Simulation summary

Task: estimate the r²SCAN result for the cesium copper sulfide CsCu4S3 (P4/mmm).
Answer: density of states within about 0.4 eV of the Fermi energy 0.508 states/eV per atom

Q: What does GGA-PBEsol give for a (001) slab of palladium copper germanide Pd8CuGe2 (Immm) (film thickness 17.2 Å)?
A: The density of states within about 0.2 eV of the Fermi energy is 0.545 states/eV per atom.

Q: What does GGA-PBEsol give for a (100) slab of silver copper thallium chloride AgCuTl2Cl6 (I4/mmm) (film thickness 10.3 Å)?
A: The density of states within about 0.2 eV of the Fermi energy is 0.210 states/eV per atom.

Q: What does HSE give for a (110) slab of ScMnRh2 intermetallic (Fm-3m) (film thickness 6.5 Å) (remark: doubtful: it includes the strain energy of another functional's geometry)?
A: The specific surface energy is 1.87 J/m2.

Q: What does r²SCAN give for a neutral Si monovacancy (VSi) (next to 6 Ni, 1 Ru and 6 Si) in ruthenium nickel silicide RuNi3Si4 (R3) (32-atom simulation cell)?
A: The mean outward NN displacement Δr around the defect is -0.009 angstrom and the maximum displacement of a host atom from its unrelaxed position is 0.110 angstrom.

Q: What does MS-PBEl give for the hafnium titanium carbide Hf5Ti2C7 (P-1)?
A: The density of states within about 0.4 eV of the Fermi energy is 0.143 states/eV per atom.

Q: What does vdW-DF-C09 give for Ag substituting for Mg in BaMgZn2 (R-3m) (12.5% Ag)?
A: The density of states within about 0.4 eV of the Fermi energy is 0.658 states/eV per atom.

Q: What does r²SCAN give for La5P4As(100) (Immm) (film thickness 8.5 Å)?
A: The computed minimum vertical band gap is 0.483 eV.

Task: estimate the WC result for Ag substituting for Pd (12-fold site) in La3Pd5Si (C2/m) (1 in 20).
Answer: density of states within about 0.4 eV of the Fermi energy 0.524 states/eV per atom

Task: estimate the HSE result for the (100) surface of Hg5S3Se2 (C2) (18.9 Å film).
Answer: computed electronic band gap 1.08 eV

Task: estimate the HSE result for a (10-10) slab of scandium hafnium phosphide ScHfP2 (R-3m) (film thickness 10.6 Å) (remark: doubtful: it includes the strain energy of another functional's geometry).
Answer: specific surface energy 2.12 J/m2

Q: What does rVV10 give for a 2D slab of ZrSnS2Te2 (Pm) (5-layer) (remark: doubtful)?
A: The work function Φ is 5.67 eV.

Task: estimate the GGA-PBEsol result for the (11-20) surface of NdTlSe2 (R-3m) (4.2 Å film) (remark: not the ground state; doubtful: the gap is so narrow that the bands may be crossed or inverted).
Answer: computed electronic band gap 0.04 eV

Experiment gives AgC2S2O6F6 (P-1) a volume of 13.86 Å³/atom (293 K, diffraction).
Q: What does r²SCAN+D3(BJ) give for AgC2S2O6F6 (P-1)?
A: The atomic volume is 13.5 Å³ per atom.

Task: estimate the GGA-PBEsol result for a (110) slab of Fe2Ir intermetallic (C2/m) (film thickness 7.9 Å).
Answer: work function Φ 4.52 eV

Q: What does r²SCAN give for MnCr2B4 (Immm)?
A: The density of states within about 0.4 eV of the Fermi energy is 0.532 states/eV per atom, the spin polarisation in the vicinity of the Fermi level is 16.73 % and the maximum atom-resolved spin moment is 2.310 Bohr magnetons.